Simulation summary

- Dion–Jacobson layered perovskite Nb3Ca2RbO10: r2SCAN with the gap of HSE06, with independent particles highest principal long-wave refractive index 2.04, energy of the single oscillator that stands for its dispersion 8.8 eV
- CaO (P63/mmc): r2SCAN+rVV10 net moment 0.00 μB per atom
- CrPb2O5 (C2/m, No. 12): G0W0@r2SCAN (with r2SCAN's spin-orbit coupling added) calculated least direct gap by G0W0 with spin-orbit coupling 3.68 eV, calculated excess of the least direct gap over the band gap by G0W0 with spin-orbit coupling 0.23 eV
- kesterite ZnCu2GeSe4: r2SCAN meta-GGA net moment 0.00 μB per atom
- Ga5As3Te3 (Pmm2, No. 25): Boltzmann equation in r2SCAN+rVV10 share of the lattice thermal conductivity that is tunnelling between modes in r2SCAN with dispersion forces at 300 K 0.97 %, mean width of the phonons, as a share of their frequency, in r2SCAN with dispersion forces at 300 K 0.7 %
- TaScSr2O6 (P21/c, No. 14): HSE06 hybrid DFT lattice thermal conductivity in its best direction at 300 K by the Boltzmann equation in HSE06 3.60 W/(m K)
- Ga2SiTe (I-42d): AMSET without the carriers' screening of phonons (r2SCAN's bands fitted to HSE06's, with spin-orbit coupling) Seebeck coefficient with 10¹⁹ electrons per cm³ at 900 K by AMSET -491 μV/K, rate at which polar phonons scatter electrons in the pure crystal at 900 K 53.0 per ps, share of polar phonons in the pure crystal's scattering of electrons at 900 K 78 %, conductivity with 10¹⁹ electrons per cm³ at 900 K by AMSET 80 S/cm
- MnFe3Ga2 (C2/c): r2SCAN meta-GGA bulk modulus 139 GPa
- B2 CoFe (Pm-3m, No. 221): r2SCAN meta-GGA bulk modulus 200 GPa [measured: bulk modulus = 188 GPa (300 K)]
- Sn2La2O7 (P-1, No. 2): HSE06 hybrid DFT calculated band gap 3.81 eV [measured: Sn2La2O7 (pyrochlore, Fd-3m): band gap = 4.3 eV]
- TiV2C2 (Immm), (011) surface: r2SCAN meta-GGA work function 3.44 eV
- E-phase NiTiSi, (013) face, no spin: r2SCAN meta-GGA work function 4.41 eV
- Zr3GeO8 (I-42m, No. 121): r2SCAN+rVV10 volume 10.9 Å³ per atom [measured: volume = 10.91 Å³/atom (diffraction)]
- ordered CdSn0.5Ge0.5As2 (I-4, No. 82): HSE06 hybrid DFT calculated band gap 0.41 eV
- SnCa3Te4 (P4/mmm, No. 123): PBEsol, with HSE06's band energies acoustic phonons' share of the electrons' resistance, to the nearest 5% 0.00 %, momentum relaxation time of electrons 12 fs, electron mobility from full matrix elements, along the best axis 230 cm²/(V s), size of the Seebeck coefficient with 10¹⁸ electrons per cm³, by that model 360 μV/K, electrons' density-of-states mass on HSE06's bands 0.41 mₑ, acoustic phonons' share of the holes' resistance, to the nearest 5% 5 %
- BiIn4As3 (P-43m, No. 215): r2SCAN+rVV10 net moment 0.00 μB per atom